Computed values

| compound | symmetry | measured | method | result |
|---|---|---|---|---|
| BaAg2HfS4 | I222 | - | r²SCAN+rVV10 | m_h* (∥ c) 0.35 m_e; a-axis hole effective mass 0.51 m_e; hole effective mass along the b axis 0.52 m_e |
| monoclinic lithium uranium selenide (Li5USe5) | C2/m, no. 12 | - | r2SCAN meta-GGA | hole effective mass along the b axis 2.1 m_e; effective mass of holes at 21° to the c-axis 3.0 m_e; m*_h (5° off [101]) 3.9 m_e |
| triclinic C17H8F3N5 | P-1, no. 2 | - | r²SCAN+rVV10 | hole mass m_h at 12° off the b-axis 4.0 m_e; m* of holes at 10° from the normal to (001) 6.4 m_e; hole effective mass at 14° from the normal to the bc plane 19 m_e |
| DyOI | P4/nmm | - | r²SCAN+rVV10 | ab-plane hole mass 0.50 m_e; m_h* (∥ c) 2.6 m_e |
| rhombohedral potassium lanthanum indium bromide (KLaIn2Br6) | R3, no. 146 | - | r²SCAN+rVV10 | ab-plane hole mass 2.5 m_e; m_h* (∥ c) 40 m_e |
| hexagonal gallium monoselenide (GaSe) | P-6m2, no. 187 | hole mass 1.1 m_e (epsilon (AB stacking), in the basal plane, 85 K, ARPES) | r²SCAN+rVV10 | ab-plane hole mass 1.6 m_e; m_h* (∥ c) 0.15 m_e |
| tetragonal Hg2Rb3Br5Cl2 | I4/mmm, no. 139 | - | r²SCAN+rVV10 | ab-plane hole mass 0.44 m_e |
| monoclinic CuNaPO4 | P2_1/c, no. 14 | - | r2SCAN meta-GGA | m* of holes at 14° from the normal to (001) 2.6 m_e; hole effective mass along the b axis 4.0 m_e; hole band mass in a direction inclined at 14° to [100] 5.0 m_e |
| triclinic C10H18N4O6 | P-1, no. 2 | - | r²SCAN+rVV10 | a-axis hole effective mass 5.2 m_e |
| tetragonal manganese titanium molybdenum oxide (MnTiMoO6) | P4_2nm, no. 102 | - | r²SCAN+U | ab-plane hole mass 3.5 m_e; m_h* (∥ c) 11 m_e |
| tetragonal Li4TeS | P4/mmm, no. 123 | - | r2SCAN meta-GGA | ab-plane hole mass 0.57 m_e; m_h* (∥ c) 2.5 m_e |
| monoclinic potassium molybdenum fluoride (K3MoF7) | Cm, no. 8 | - | r²SCAN+U | m* of holes at 4° from the normal to (001) 46 m_e; hole effective mass along the b axis 49 m_e |
| Li5Co3O8 | P1 | - | r²SCAN+U | hole band mass in a direction inclined at 16° to [100] 9.7 m_e; m* of holes at 20° from the normal to (001) 14 m_e; hole mass m_h at 13° off the b-axis 35 m_e |
| orthorhombic calcium tellurate (CaTeO4) | Pbcn, no. 60 | - | r2SCAN meta-GGA | a-axis hole effective mass 2.6 m_e; m_h* (∥ c) 5.6 m_e; hole effective mass along the b axis 46 m_e |
| rhombohedral potassium sodium bromide (K5Na3Br8) | R-3m, no. 166 | - | r²SCAN+rVV10 | ab-plane hole mass 3.0 m_e; m_h* (∥ c) 3.0 m_e |
| Bi2Ge2Te5 | R3m | - | r²SCAN+rVV10 | ab-plane hole mass 0.77 m_e; m_h* (∥ c) 2.5 m_e |